DFT results

* monoclinic Zn4SSeTe2 (space group Cm): HSEsol calculated minimum direct band gap 1.327 eV
* orthorhombic KAl2F7 (space group Cmmm): DD-r2SCANH+SOC calculated minimum direct band gap 12.93 eV
* GaAl2N3 (space group Imm2): HSE06 calculated minimum direct band gap 4.606 eV [lab value: GaAl2N3 (alloy, P63mc): band gap = 4.87 eV (film, optical transmittance and reflectance)]
* monoclinic Ba6S5Te (space group C2/m): TASK calculated minimum direct band gap 3.561 eV
* GeS2 (space group I-42d), at 4 GPa: GW (G₀W₀@PBE) calculated minimum direct band gap 3.425 eV
* rhombohedral PdMgF6 (space group R-3), on the lattice of PdZnF6: DD-RSH-CAM calculated minimum direct band gap 7.805 eV
* trigonal KPbIrH6 (space group P3m1): DD-r2SCANH calculated minimum direct band gap 3.780 eV
* tetragonal Li2CdSiSe4 (space group I-4), -1.6% uniaxial strain along [100]: HSE06 calculated minimum direct band gap 3.455 eV, energy relative to the unstrained structure 0.593 meV/atom, uniaxial stress (tension positive) -0.481 GPa